defect chalcopyrite mercury indium selenide by r²SCAN (remark: without LO-TO splitting) → highest Γ-point phonon frequency 214 cm⁻¹
YBi2Pb in P4/mmm by PBEsol (remark: without LO-TO splitting) → highest Γ-point phonon frequency 107 cm⁻¹
TiSnS3Se in P3m1 by LDA (remark: without LO-TO splitting) → highest Γ-point phonon frequency 368 cm⁻¹
zinc-blende gallium arsenide, under uniaxial strain of +4.5% in the [110] direction, other dimensions fixed by bond-order (force field) (remark: without LO-TO splitting) → highest Γ-point phonon frequency 290 cm⁻¹ [experiment: unstrained GaAs (F-43m): highest zone-centre phonon 267.5 cm⁻¹ (zone-centre TO phonon)]
Co2NiFe in I4/mmm by EAM (force field) (remark: without LO-TO splitting) → highest Γ-point phonon frequency 312 cm⁻¹
In2GaAlO6 in P-6m2, +0.8% uniaxial strain along [0001] by PBE (remark: without LO-TO splitting) → highest Γ-point phonon frequency 681 cm⁻¹
NbRe3S4Te4 in R3m by PET-MAD-S 1.6 (machine-learned potential) (remark: without LO-TO splitting) → highest Γ-point phonon frequency 387 cm⁻¹
Fe5Co4Pt2Ni3 in P4mm by SevenNet-l3i5 (machine-learned potential) (remark: doubtful: it relaxed to a cell whose proportions differ from the given one's by over 8%; without LO-TO splitting) → highest Γ-point phonon frequency 335 cm⁻¹
NbV in Pm-3m, using the NbW cell parameters by PET-OMat-S (machine-learned potential) (remark: without LO-TO splitting) → highest Γ-point phonon frequency 204 cm⁻¹
3R-molybdenum ditelluride in R3m by r2SCAN+rVV10 (remark: without LO-TO splitting) → highest Γ-point phonon frequency 289 cm⁻¹ [experiment: MoTe2 (P63/mmc): highest zone-centre phonon 290 cm⁻¹ (micro-Raman)]
Ga4PAs2Sb in Pmm2 by PBEsol (remark: without LO-TO splitting) → highest Γ-point phonon frequency 349 cm⁻¹
rock-salt SrTe in Fm-3m by MACE-MPA-0 (machine-learned potential) (remark: without LO-TO splitting) → highest Γ-point phonon frequency 110 cm⁻¹
Mn3CuF8 in P2/m by SevenNet-l3i5 (machine-learned potential) (remark: without LO-TO splitting) → highest Γ-point phonon frequency 381 cm⁻¹
BaTiO3 in Amm2, -1.2% biaxial strain in the (001) plane by PBEsol (remark: without LO-TO splitting) → highest Γ-point phonon frequency 532 cm⁻¹ [experiment: unstrained BaTiO3 (Amm2): highest zone-centre phonon 532 cm⁻¹ (Raman scattering)]
B2O3 (boron oxide) in R-3c by r2SCAN+rVV10 (remark: without LO-TO splitting) → highest Γ-point phonon frequency 1292 cm⁻¹
BiSbS3, free-standing 2D crystal by PBEsol (remark: without LO-TO splitting) → highest Γ-point phonon frequency 276 cm⁻¹
ZrAlB4 in Pmmm, +2% biaxial strain in the (001) plane by PET-MAD-S 1.6 (machine-learned potential) (remark: without LO-TO splitting) → highest Γ-point phonon frequency 890 cm⁻¹
WC-type tantalum carbide by PBE (remark: without LO-TO splitting) → highest Γ-point phonon frequency 494 cm⁻¹
CdHfBr6 in R3 by PET-OMAD-S+D3(BJ) (machine-learned potential) (remark: without LO-TO splitting) → highest Γ-point phonon frequency 202 cm⁻¹
SbTaO4 in Pmn21 by PBEsol (remark: without LO-TO splitting) → highest Γ-point phonon frequency 763 cm⁻¹
Pb3Zr2O7 in I4/mmm by PBEsol (remark: without LO-TO splitting) → highest Γ-point phonon frequency 697 cm⁻¹
CuAlSSe in Cc by SevenNet-0 (machine-learned potential) (remark: without LO-TO splitting) → highest Γ-point phonon frequency 388 cm⁻¹
RbHg2AsSe in I-4m2 by MACE-MPA-0 (machine-learned potential) (remark: without LO-TO splitting) → highest Γ-point phonon frequency 163 cm⁻¹
Ta5NbN6 in R3 by MACE-MPA-0 (machine-learned potential) (remark: doubtful: it relaxed to a cell whose proportions differ from the given one's by over 8%; without LO-TO splitting) → highest Γ-point phonon frequency 447 cm⁻¹
Si2GeSn in Pmm2, +1.5% shear, axes [100] and [001] by PBEsol (remark: without LO-TO splitting) → highest Γ-point phonon frequency 447 cm⁻¹
Sc2GaN3 in I4/mmm, uniaxially strained by -3.6% along [001] by PET-OMat-S (machine-learned potential) (remark: without LO-TO splitting) → highest Γ-point phonon frequency 726 cm⁻¹
Pb2HfSnO6 in P4/mmm by MACE-MPA-0 (machine-learned potential) (remark: without LO-TO splitting) → highest Γ-point phonon frequency 716 cm⁻¹
NaCuH2Te2 in Pccm by WC (remark: without LO-TO splitting) → highest Γ-point phonon frequency 1827 cm⁻¹
CaZn3O4 in Pm by MACE-MPA-0 (machine-learned potential) (remark: without LO-TO splitting) → highest Γ-point phonon frequency 516 cm⁻¹
Zr2CN in P4/mmm by PET-MAD-S 1.6 (machine-learned potential) (remark: without LO-TO splitting) → highest Γ-point phonon frequency 476 cm⁻¹
WMoS2Se2 in P3m1, +4.5% biaxial strain parallel to (0001) by GFN1-xTB (tight binding) (remark: without LO-TO splitting) → highest Γ-point phonon frequency 392 cm⁻¹
PbSi3C2Ge2 in P3m1 by MACE-MPA-0 (machine-learned potential) (remark: without LO-TO splitting) → highest Γ-point phonon frequency 738 cm⁻¹